Simulation summary

orthorhombic Sr2Pd [Pnma]; r2SCAN; volume per atom 32.7 Å3/atom
half-Heusler ThNiSn; r2SCANh; volume per atom 23.4 Å3/atom [experiment: volume 23.35 Å³/atom (diffraction)]
triclinic LiC5H3O4N2·H2O [P1]; HSE06; volume per atom 10.8 Å3/atom [experiment: volume 9.52 Å³/atom (110 K, diffraction)]
monoclinic GaB15As8P8 [C2]; r2SCANh; volume per atom 13.0 Å3/atom
orthorhombic Ba2AlSi [Amm2]; r2SCAN; volume per atom 34.8 Å3/atom
monoclinic NbW4 [C2/m]; r2SCAN; volume per atom 16.2 Å3/atom
OsB [P-6m2]; r2SCAN; volume per atom 10.3 Å3/atom
tetragonal Cu2GaBO4 [I-4]; r2SCAN; volume per atom 9.8 Å3/atom
orthorhombic NbSiO4 [Pmmn]; r2SCAN; volume per atom 11.6 Å3/atom
Be2Sn2As3P [C2]; r2SCAN+rVV10; volume per atom 21.4 Å3/atom
cubic VMo3 [Fm-3m]; PBEsol; volume per atom 14.7 Å3/atom
tetragonal Pd2CuIn [I4/mmm]; r2SCAN; volume per atom 15.2 Å3/atom
ScTi2VC4 [Cmmm]; r2SCAN; volume per atom 10.3 Å3/atom
monoclinic Pb16Ti7SiO32 [Cm]; r2SCANh; volume per atom 17.6 Å3/atom
trigonal HfZrO [P-31m]; r2SCAN; volume per atom 15.6 Å3/atom
Fe5Pt3 [Cmmm]; r2SCAN; volume per atom 13.6 Å3/atom
tetragonal CaMg28Cd2ZnO32 [I4/mmm]; r2SCANh; volume per atom 9.7 Å3/atom
CaMnSi2O6 [C2/c]; r2SCAN; volume per atom 11.5 Å3/atom [experiment: volume 11.65 Å³/atom (diffraction)]
hexagonal ScMn6Ga2Ge4 [P-6m2]; r2SCAN; volume per atom 14.9 Å3/atom
MoP2O7 [C2]; r2SCAN+U; volume per atom 12.1 Å3/atom [experiment: MoP2O7 (Pa-3): volume 12.53 Å³/atom (diffraction)]
rhombohedral Cd3InSbTe3 [R3m]; r2SCAN+rVV10; volume per atom 34.8 Å3/atom
monoclinic Cs3Au2Br11 [P2_1/c]; r2SCAN+rVV10; volume per atom 34.6 Å3/atom [experiment: volume 35.62 Å³/atom (diffraction)]
monoclinic Hf3C2 [C2/m]; r2SCAN; volume per atom 14.9 Å3/atom
orthorhombic BaSm2CoO5 [Immm]; r2SCAN+U; volume per atom 14.5 Å3/atom [experiment: volume 14.54 Å³/atom (diffraction)]